Computed values

At the r2SCAN meta-GGA level, Ga_Al (next to 8 Al and 4 Cu) in CuAl3 (C2/m) (1 in 27) (remark: doubtful: it includes the strain energy of another functional's geometry) shows a substitution energy of 0.14 eV.
According to DFT (PBEsol), Ga7AlSbP2As5 (Pm) has a formation energy from the elements of -0.30 eV per atom.
At the DFT (PBEsol) level, a (100) thin film of Ni2GeSi (about 9 Å thick, with Ti for the outermost Ge) shows a work function of 3.79 eV.
According to optB86b-vdW, In6P3Sb2As (P31m) (remark: doubtful: it includes the strain energy of another functional's geometry) has a formation energy from the elements of -0.10 eV per atom.
At the PET-OMat-S (machine-learned potential) level, neutral Va_Se in Ga2SeS (P-6m2) (32-atom cell, from the pure elements) (remark: doubtful: it includes the strain energy of another functional's geometry) shows a formation energy of 2.31 eV.
According to DFT (PBEsol), the (111) surface of NiTi2 (Fm-3m) (10.0 Å film) has a mean density of states in a window of roughly ±0.2 eV centred on EF of 1.747 states/eV per atom.
At the DFT (PBE) level, the (11-20) surface of GaAlSbBi (R3m) (6.7 Å film) shows an average nearest-neighbor distance ⟨dNN⟩ of 2.719 Å, a z_max − z_min of the slab's atomic positions of 5.127 Å and a minimum atomic pair distance r_min of 2.690 Å.
According to WC, a neutral C-on-Si antisite (next to 2 C) in Si3C (P-4m2) (under +1.2% of biaxial strain in the (001) plane, 32-atom cell, C-rich) (remark: doubtful: it includes the strain energy of another functional's geometry) has a formation energy of 2.69 eV.
At the r2SCAN meta-GGA level, a two-dimensional crystal of MoWS2Te2 (remark: doubtful: the cell and its end members may not have kept one structure) shows a mixing enthalpy ΔH_mix with respect to WSTe and MoSTe in the same 2D structure of -3.090 meV/atom.
At the HSE06@PBE level, the (110) surface of SnSeS (Imma) (10.6 Å film) shows an ionization energy of 6.36 eV.
According to B3LYP, HfTiO4 (Pmc21) has a theoretical Eg of 4.59 eV. In experiments on HfTiO4 (orthorhombic, Pbcn), the optical gap is 3.42 eV (film, annealed, indirect allowed transition, XPS Hf:Ti 0.38:0.62, optical absorption).
At the DFT (PBEsol) level, InAl2GaAsPSb2 (Cm) shows a theoretical density of 4.636 g/cm^3, an average nearest-neighbor distance ⟨dNN⟩ of 2.490 Å, a lattice parameter along the a axis of 13.98 Å, a cell parameter along the b axis of 4.208 Å, a lattice parameter c of 7.270 Å and a lattice angle β of the conventional cell of 99.88 deg.
According to r2SCAN meta-GGA, Sb substituting for Ge (next to 4 Si) in Si5Ge4Sn (R3m) (8.33% Sb) has a mean density of states in a window of roughly ±0.4 eV centred on EF of 0.165 states/eV per atom.
According to DFT-LDA, the (010) surface of Mo3Al (Immm) (8.8 Å film) has a mean density of states in a window of roughly ±0.2 eV centred on EF of 0.904 states/eV per atom.
At the PET-OMAD-S (machine-learned potential) level, In3NP2 (P3m1) shows a formation energy from the elements of 0.01 eV per atom.
According to DFT (PBEsol), MgZnO2 (R-3m) has a volume per atom of 9.5 A^3/atom.
According to PBEsol+D3(BJ), the (11-20) surface of Zn2AsBr (R3m) (6.1 Å film) has a theoretical Eg of 1.63 eV.
At the DFT (PBE) level, the (100) surface of Hf2CSi (Pmn21) (8.0 Å film) shows a mean density of states in a window of roughly ±0.2 eV centred on EF of 0.523 states/eV per atom.
According to DFT (PBEsol), Y4MgZnS8 (F-43m) (remark: doubtful) has a low-frequency dielectric constant of 14.5.
At the DFT-LDA level, the (11-20) surface of h-scandium(III) nitride (5.5 Å film) shows an electron affinity of 2.22 eV.
At the DFT (PBEsol) level, Ge_P (site 1 of 2) in Al5P4As (I-4m2) (1 in 12) shows a lattice parameter along the a axis of 3.903 Å, a lattice parameter c of 27.87 Å, a mean dopant–neighbour distance over the 4 closest atoms of 2.449 Å and a ΔV/V (per-atom volumes) of 1.116 %.
At the revPBE level, the (0001) surface of metallic silver (R-3m) (21.0 Å film) shows a work function of 4.30 eV. In experiments on Ag (Fm-3m), the work function is 4.64 eV.
At the PBE0@PBE level, neutral Va_O (site 2 of 2) in GaAl3O6 (R3) (40-atom cell) shows a theoretical width of the largest electronic gap close to EF of 5.676 eV and a theoretical HOMO-LUMO gap of 5.676 eV. As measured, GaAl3O6 (alloy, R-3c) has a band gap of 7.88 eV (film, XPS energy-loss onset).
According to DFT (PBEsol), elemental iron (Im-3m) has a mean density of states in a window of roughly ±0.2 eV centred on EF of 0.890 states/eV per atom, an average Fermi velocity of 4.358 10⁵ m/s, a spin polarization around the Fermi energy of 44.95 % and a highest spin moment of any atom of 2.091 μ_B. Measurements on it find an ordered moment of 2.175 μB (α, for Fe, 300 K, spin moment).